{"formula": "BaSrZr2O6", "sg": "Pmm2", "xc": "vdW-DF-cx", "remark": "doubtful: it includes the strain energy of another functional's geometry", "ΔHf [eV atom⁻¹]": -3.60}
{"formula": "AgNbWO6", "sg": "R3", "xc": "PBE", "ΔHf [eV atom⁻¹]": -1.97}
{"formula": "Co2NiSi6", "sg": "P-3m1", "xc": "PW91", "remark": "doubtful: it includes the strain energy of another functional's geometry", "ΔHf [eV atom⁻¹]": -0.42}
{"formula": "Ta2O5", "sg": "C2/m", "xc": "LDA", "remark": "doubtful: it includes the strain energy of another functional's geometry", "ΔHf [eV atom⁻¹]": -3.03, "experimental value": "Ta2O5 (phase not stated): formation enthalpy -2090 kJ/mol (298 K)"}
{"formula": "WSiC2", "sg": "P63mc", "xc": "PBE", "ΔHf [eV atom⁻¹]": 0.27}
{"formula": "SnZnO2", "sg": "P21/m", "xc": "rVV10", "ΔHf [eV atom⁻¹]": -1.33}
{"formula": "beta-Si3N4", "sg": "P63/m", "case": "initial structure: P63", "xc": "revPBE", "remark": "doubtful: it includes the strain energy of another functional's geometry", "ΔHf [eV atom⁻¹]": -0.84, "experimental value": "formation enthalpy -828 kJ/mol (powder, 298.15 K, fluorine combustion calorimetry)"}
{"formula": "ordered Mo0.5W0.5Co2", "sg": "F-43m", "xc": "PBEsol", "ΔHf [eV atom⁻¹]": -0.02}